{"formula": "tetragonal Ba4BiTe2Br", "sg": "I4/mmm", "xc": "r2SCAN+D4", "remark": "without LO-TO splitting", "highest optical phonon frequency at Γ [cm-1]": 105}
{"formula": "rhombohedral Na2Li2CaP2", "sg": "R-3m", "case": "on the lattice of Na2Li2SrP2", "xc": "PET-OMAD-S (machine-learned potential)", "remark": "without LO-TO splitting", "highest optical phonon frequency at Γ [cm-1]": 383}
{"formula": "orthorhombic indium orthovanadate", "xc": "PBEsol", "remark": "without LO-TO splitting", "highest optical phonon frequency at Γ [cm-1]": 929, "measured": "highest zone-centre phonon 918 cm⁻¹ (Raman)"}
{"formula": "Fe3CoNi2Ge2", "sg": "Fmmm", "xc": "PET-OMat-S (machine-learned potential)", "remark": "without LO-TO splitting", "highest optical phonon frequency at Γ [cm-1]": 292}
{"formula": "NaLuPo2", "sg": "R-3m", "case": "+2.4% uniaxial strain along [11-20]", "xc": "PBEsol", "remark": "without LO-TO splitting", "highest optical phonon frequency at Γ [cm-1]": 146}
{"formula": "rhombohedral Na3WO3F3", "sg": "R3", "case": "+2.4% uniaxial strain along [0001]", "xc": "PBEsol", "remark": "without LO-TO splitting", "highest optical phonon frequency at Γ [cm-1]": 912}
{"formula": "tetragonal Mg4CuGa", "sg": "I422", "xc": "HSE06", "remark": "without LO-TO splitting", "highest optical phonon frequency at Γ [cm-1]": 251}
{"formula": "orthorhombic NiSbO2", "sg": "C2221", "case": "+2% uniaxial strain along [100]", "xc": "r²SCAN", "remark": "without LO-TO splitting", "highest optical phonon frequency at Γ [cm-1]": 569}